First-principles data

MgCd3S4 [P-43m, No. 215] ((001) in-plane biaxial strain of -2.4%, no out-of-plane cell relaxation) was studied in GGA-PBEsol (remark: without LO-TO splitting), where its top optical phonon equals 365 cm⁻¹.
Within GGA-PBEsol, InNbO4 (indium niobate) [F-43m, No. 216] (remark: without LO-TO splitting) is found to have a top optical phonon of 976 cm⁻¹. In the lab, InNbO4 (P2/c) shows a highest zone-centre phonon of 817 cm⁻¹ (powder, Raman spectroscopy).
Sn2Zn2Se3Te [Cm] was studied in PET-OMAD-S (machine-learned potential) (remark: without LO-TO splitting), where its top optical phonon equals 214 cm⁻¹.
BaAu2PbTe4 [I222] (on the lattice of BaAu2GeTe4) was studied in HSE (remark: without LO-TO splitting), where its top optical phonon equals 187 cm⁻¹.
Within r²SCAN, In2GaAl3N6 [P3m1, No. 156] (remark: without LO-TO splitting) is found to have a top optical phonon of 829 cm⁻¹.
Ti2Cr [Cmcm] (-0.5% biaxial strain in the (001) plane) was studied in r²SCAN (remark: without LO-TO splitting), where its top optical phonon equals 284 cm⁻¹.
Within GGA-PBEsol, Cu2ZnSiO4 [C2/m] (remark: without LO-TO splitting) is found to have a top optical phonon of 763 cm⁻¹.
Within GGA-PBEsol, MnAs2 [Pnnm, No. 58] (remark: without LO-TO splitting) is found to have a top optical phonon of 350 cm⁻¹.
BaSrO4 [Cmmm] (+1% biaxial strain in the (100) plane, other dimensions held) was studied in GGA-PBEsol (remark: without LO-TO splitting), where its top optical phonon equals 923 cm⁻¹.
NaAg3SiSe4 [P-43m, No. 215] was studied in r²SCAN (remark: without LO-TO splitting), where its top optical phonon equals 372 cm⁻¹.
Within GGA-PBEsol, InAl3N2As2 [P3m1, No. 156] (applied [1-100]–[11-20] shear of +1.2%) (remark: without LO-TO splitting) is found to have a top optical phonon of 666 cm⁻¹.
Within r²SCAN+D3(BJ), 1T-niobium diselenide [P-3m1, No. 164] (+1.5% [1-100] uniaxial strain) (remark: without LO-TO splitting) is found to have a top optical phonon of 308 cm⁻¹.
Within GGA-PBEsol, CsSnH [Ama2, No. 40] (remark: without LO-TO splitting) is found to have a top optical phonon of 1522 cm⁻¹.
Within r²SCAN, Zr3FeZn2 [P4/mmm] (remark: without LO-TO splitting) is found to have a top optical phonon of 212 cm⁻¹.
MoN2 (molybdenum dinitride) [P-6m2, No. 187] (pressure: 10 GPa) was studied in GGA-PBEsol (remark: without LO-TO splitting), where its top optical phonon equals 1153 cm⁻¹.
GaAlNSb [Pmc21] was studied in HSE (remark: without LO-TO splitting), where its top optical phonon equals 733 cm⁻¹.